SrHfSb2 (R-3m, #166)
functional: MACE-MPA-0 (machine-learned potential)
remark: without LO-TO splitting
highest zone-center phonon: 134 cm⁻¹

Cs3AsO2S2 (Imm2, #44)
functional: PBEsol
volume: 31.2 Å³ per atom

Sb4S3Te3 (Cm)
functional: PET-OMat-S+D3(BJ) (machine-learned potential)
lowest optical phonon at the zone centre (negative if imaginary): 39.70 cm⁻¹

V2Sn3Se10 (C2/m, #12)
functional: r2SCAN+D3(BJ)
magnetic moment: 0.13 μB per atom

Ba2Pt3CuSn4 (P-4m2), at 1.5 GPa
functional: MS-PBEl
density of states within about 0.2 eV of the Fermi level: 0.482 states/eV per atom

Ti6Y2N (P-3m1, #164)
functional: HSE06
volume: 18.8 Å³ per atom

NbAg3Zn2 (P4/mmm, #123)
functional: r2SCAN
density of states within about 0.2 eV of the Fermi level: 0.411 states/eV per atom

Pt4NiGa (Cmmm), spins ferromagnetic
functional: r2SCAN
magnetic moment: 0.21 μB per atom

Sr2NF (Fd-3m)
functional: HSE06
electron effective mass: 0.37 electron masses

CrPdP (P-62m), spins parallel
functional: rVV10
computed band gap: 0.00 eV

BaAuSn (P63/mmc, #194)
functional: r2SCAN
computed band gap: 0.00 eV

Mo2CrN (P63/mmc, #194)
functional: optPBE-vdW
magnetic moment: 0.59 μB per atom

demicheleite-(Br) (BiSBr)
functional: PBEsol+D3(BJ)
computed smallest direct gap: 1.923 eV
experiment: BiSBr (Pnma): smallest direct gap = 1.97 eV (nanostructure, diffuse reflectance)

CrHfCN (R3m, #160)
functional: PET-OMat-S (machine-learned potential)
remark: not the ground state
formation energy: -0.77 eV per atom

Pd7Hg (Fm-3m, #225)
functional: PBEsol
computed band gap: 0.00 eV

MnCo3Pd2Ni2 (P-4m2, #115)
functional: PET-OMat-S (machine-learned potential)
formation energy: 0.00 eV per atom